DFT results

tetragonal K$_2$TlBi$_2$F$_{10}$ (#83) (start: HSE06) was studied in GW (G0W0 from HSE06), where its theoretical energy band gap equals 5.41 eV. Within DFT-HSE06, cubic KBa$_4$B$_3$N$_6$ (#229) is found to have a theoretical energy band gap of 3.08 eV. Within DFT-r2SCAN, monoclinic BaMnFeS$_4$ (#12) is found to have a theoretical energy band gap of 0.27 eV. MgMoO3 (Cc) was studied in r2SCAN+U, where its theoretical energy band gap equals 1.45 eV. Within r2SCAN+U, VMoO5 (P4/n) is found to have a theoretical energy band gap of 1.86 eV. As measured, it has a band gap of 1.6 eV (photoacoustic spectroscopy). Within r2SCAN+rVV10, rhombohedral Rb$_2$LiSc$_3$S$_6$ (#166) is found to have a theoretical energy band gap of 1.95 eV. rhombohedral BiFeO$_3$ (#161) was studied in r2SCAN+U+rVV10, where its theoretical energy band gap equals 2.55 eV. triclinic Li$_3$WO$_4$(OH) (#2) was studied in DFT-HSE06, where its theoretical energy band gap equals 5.37 eV. Within DFT-HSE06, TlAgS2 (P2/c) is found to have a theoretical energy band gap of 1.49 eV. Measurements on TlAgS2 (phase not stated) find a band gap of 1.1 eV. low-cristobalite AlPO$_4$ (#20) was studied in DFT-HSE06, where its theoretical energy band gap equals 7.47 eV. As measured, AlPO4 (phase not stated) has an optical gap of 8.1 eV. hexagonal Cs$_6$Pb$_3$SnTe (#186) (start: r²SCAN) was studied in GW (G0W0 from r2SCAN), where its theoretical energy band gap equals 1.74 eV. Within DD-r2SCANH with spin-orbit coupling, BaCO3 (P-62m) is found to have a theoretical energy band gap of 7.12 eV.